Q: What does DFT-HSE06 give for AgGaSe2 (space group P-4m2)?
A: The computed lowest direct bandgap is 0.95 eV.
Experiment gives AgGaSe2 (I-42d) a band gap of 1.83 eV.

Task: estimate the r²SCAN+rVV10 result for Ni6FeV (space group #225).
Answer: maximum magnetic moment on an individual atom 3.32 Bohr magnetons, μ_0M_s 0.76 T, spin polarization ratio at the Fermi energy (absolute value) 19 % and energy of the lowest non-ferromagnetic order relative to the ferromagnetic state 30 meV per magnetic atom

Task: estimate the DFT-r2SCAN result for Al3Au2CuMg3 (space group #189).
Answer: magnetic moment 0.00 μ_B/atom

Task: estimate the r²SCAN+rVV10 result for Mg3Rb2GeP4 (space group #21).
Answer: V/N 25.2 Å3/atom

Task: estimate the r²SCAN+rVV10 result for Ca(OH)2·2H2O (space group #8).
Answer: V/N 8.0 Å3/atom

Task: estimate the DD-r²SCANH with spin-orbit coupling result for AlBaRbF6 (space group #186).
Answer: computed VBM–CBM gap 13.58 eV

Task: estimate the r²SCAN+rVV10 result for UNa4O5 (space group #87).
Answer: V/N 12.7 Å3/atom

Q: What does DD-r²SCANH give for AlPO4 (space group I-4)?
A: The computed VBM–CBM gap is 10.90 eV.
In the lab, AlPO4 (phase not stated) shows an optical gap of 8.1 eV.